According to r²SCAN, Cr8Se13 (P-1, triclinic) has a largest local moment of 3.00 μB, a magnetic polarization J of 0.60 T, an absolute value of the spin polarization at EF of 84 % and a ferromagnetic stabilization energy relative to the lowest competing magnetic order of 7 meV per magnetic atom.
At the r²SCAN+rVV10 level, Cs2La2S3 (P-6m2, hexagonal) (remark: the magnetic order is undecided) shows a largest local moment of 0.17 μB, a magnetic polarization J of 0.03 T and an absolute value of the spin polarization at EF of 21 %.
According to r²SCAN, La12AgIr5O36 (P-1) has a largest local moment of 1.04 μB, a magnetic polarization J of 0.00 T, an absolute value of the spin polarization at EF of 0.00 % and a ferromagnetic stabilization energy relative to the lowest competing magnetic order of -8 meV per magnetic atom.
At the r²SCAN level, 1T-MnSe2 (P-3m1, trigonal) (remark: the magnetic order is undecided) shows a largest local moment of 3.31 μB, a magnetic polarization J of 0.53 T, an absolute value of the spin polarization at EF of 98 % and a ferromagnetic stabilization energy relative to the lowest competing magnetic order of 4 meV per magnetic atom. Measurements on MnSe2 (P-3m1) find a saturation moment per atom of 1.3 μB (monolayer, film, approximate, MBE-grown on GaSe-seeded GaAs). Measurements on MnSe2 (cubic, Pa-3) find an ordered moment of 5 μB (for Mn, 4.2 K).
At the r²SCAN+rVV10 level, Al4Cr5Se12 (P2/m, monoclinic) (remark: the magnetic order is undecided) shows a largest local moment of 3.55 μB, a magnetic polarization J of 0.45 T, an absolute value of the spin polarization at EF of 100 % and a ferromagnetic stabilization energy relative to the lowest competing magnetic order of 0.0 meV per magnetic atom.
At the r²SCAN+U level, Sr2TaVO6 (I4/mmm, tetragonal) shows a largest local moment of 1.47 μB, a magnetic polarization J of 0.00 T and a ferromagnetic stabilization energy relative to the lowest competing magnetic order of -11.3 meV per magnetic atom.
According to r²SCAN+rVV10, 1T''-VTe2 (remark: the magnetic order is undecided) has a largest local moment of 1.78 μB, a magnetic polarization J of 0.22 T, an absolute value of the spin polarization at EF of 50 % and a ferromagnetic stabilization energy relative to the lowest competing magnetic order of 3 meV per magnetic atom.
According to r²SCAN, Fe2MnGe (Cmcm) has a largest local moment of 3.24 μB, a magnetic polarization J of 1.91 T, an absolute value of the spin polarization at EF of 34 % and a ferromagnetic stabilization energy relative to the lowest competing magnetic order of 30 meV per magnetic atom. In experiments on Fe2MnGe (hexagonal DO19, P63/mmc), the saturation moment per atom is 1.255 μB (5 K, vibrating sample magnetometry).
According to r²SCAN, WMnCo2 (Fm-3m, cubic) has a largest local moment of 3.52 μB, a magnetic polarization J of 1.54 T, an absolute value of the spin polarization at EF of 34 % and a ferromagnetic stabilization energy relative to the lowest competing magnetic order of 123.2 meV per magnetic atom.
According to r²SCAN, Co3Al4 (R-3m, rhombohedral) (remark: the magnetic order is undecided) has a largest local moment of 0.51 μB, a magnetic polarization J of 0.00 T, an absolute value of the spin polarization at EF of 0.00 % and a ferromagnetic stabilization energy relative to the lowest competing magnetic order of -1 meV per magnetic atom.
According to r²SCAN+rVV10, AgCuReCl6 (P2_1, monoclinic) has a largest local moment of 1.70 μB, a magnetic polarization J of 0.00 T and a ferromagnetic stabilization energy relative to the lowest competing magnetic order of -13 meV per magnetic atom.
According to HSEsol, GdBi7In8S24 (Cm, monoclinic) has a largest local moment of 6.98 μB and a magnetic polarization J of 0.08 T.